DFT results

C2H5N3O3 (Cc), under 3 GPa | r2SCAN+rVV10 | V/N 7.2 Å³ per atom; vs measured: C2H5N3O3 (Cc) at ambient pressure: volume 8.42 Å³/atom (77 K, diffraction)
1T-SiTe2 (P-3m1), -1.2% uniaxial strain along [1-100] | HSE06+D3(BJ) | V/N 25.2 Å³ per atom
Li2AgF3 (P-3m1), at 3 GPa | LAK (remark: doubtful: the cell isn't fully relaxed) | V/N 9.8 Å³ per atom
Co2ScO6 (P-31m) | PET-OMat-S (machine-learned potential) | V/N 10.1 Å³ per atom
Ni2SnBi (P3m1) | DFT-PBEsol | V/N 17.7 Å³ per atom
TaCo2Al5 (I4/mmm), under 6 GPa | vdW-DF3-opt1 | V/N 13.0 Å³ per atom
α-SnO (P4/nmm) | rVV10 | V/N 18.7 Å³ per atom; vs measured: volume 17.46 Å³/atom (diffraction)
V3Cr3Sb2 (R32), under 5 GPa | DFT (r2SCAN) | V/N 13.7 Å³ per atom
MgCd2S2Se (I4mm) | MACE-MPA-0 (machine-learned potential) | V/N 21.0 Å³ per atom
CClN (I4mm), under 4.5 GPa | vdW-DF3-opt1 | V/N 17.0 Å³ per atom; vs measured: CClN (Pmmn) at ambient pressure: volume 21.63 Å³/atom (diffraction)
HfSiO4 (P-4m2) | DFT-PBEsol | V/N 9.9 Å³ per atom; vs measured: HfSiO4 (I41/amd): volume 10.73 Å³/atom (diffraction)
NiAuAgIn2 (P3m1), ε_[11-20] = -3%, uniaxial | DFT (r2SCAN) | V/N 19.0 Å³ per atom
GeSi6C3 (R3m) | r2SCAN+rVV10 | V/N 14.2 Å³ per atom
Mn5Co3B8 (Cm) | DFT-PBEsol | V/N 7.9 Å³ per atom
Ag2ZnSc2S5 (Cm) | DFT-PBEsol | V/N 22.4 Å³ per atom
cubic CaTiO3 | SevenNet-l3i5 (machine-learned potential) | V/N 11.8 Å³ per atom; vs measured: CaTiO3 (Pnma): volume 11.17 Å³/atom (diffraction)
InPd4NiSn2 (Amm2) | MACE-MPA-0 (machine-learned potential) | V/N 16.9 Å³ per atom
Sn3Ge12Si (P3m1) | MACE-MPA-0 (machine-learned potential) | V/N 25.3 Å³ per atom
Cu4Ru2NiAl9 (P4mm) | PET-OMat-S (machine-learned potential) | V/N 13.5 Å³ per atom
La3FeAl2O9 (Cmmm) | DFT (r2SCAN) | V/N 11.2 Å³ per atom
Hg3SnSe2Te2 (P4mm) | PET-OMat-S (machine-learned potential) (remark: doubtful: it relaxed to a cell whose proportions differ from the given one's by over 8%) | V/N 29.1 Å³ per atom
TiNbGe2Si2 (C2), ε_[010] = -2.4%, uniaxial | DFT (r2SCAN) | V/N 14.9 Å³ per atom
SrY2F8 (P4/mmm) | hybrid DFT (HSE06) | V/N 15.5 Å³ per atom
Y2ZnPtO6 (C2/m) | DFT (r2SCAN) | V/N 11.9 Å³ per atom
HfZr2Pd4Ge2Si2 (Immm) | SOGGA | V/N 16.0 Å³ per atom
T′-type La3Ni2O6, under 2 GPa | DFT-PBEsol | V/N 13.2 Å³ per atom; vs measured: La3Ni2O6 (I4/mmm) at ambient pressure: volume 13.83 Å³/atom (298 K, diffraction)
LiZn2AlSe4 (I-4) | DFT-PBEsol | V/N 22.4 Å³ per atom
Ba3In2O6 (I4/mmm), ε_[100] = +0.75%, uniaxial | DFT-PBEsol | V/N 17.1 Å³ per atom; vs measured: unstrained Ba3In2O6 (I4/mmm): volume 17.33 Å³/atom (diffraction)
A15 Cr3Si, ε_biax = +1% in the (001) plane | MACE-MPA-0 (machine-learned potential) | V/N 11.6 Å³ per atom; vs measured: unstrained Cr3Si (Pm-3n): volume 11.81 Å³/atom (diffraction)
Te4As3PSe2 (Cm) | DFT (LDA) | V/N 25.1 Å³ per atom
Ti6C3S2 (C2/m), ε_biax = -1% in the (100) plane | HSEsol | V/N 12.5 Å³ per atom
Ba2PtNiSb2 (P-6m2) | DFT-PBEsol | V/N 28.1 Å³ per atom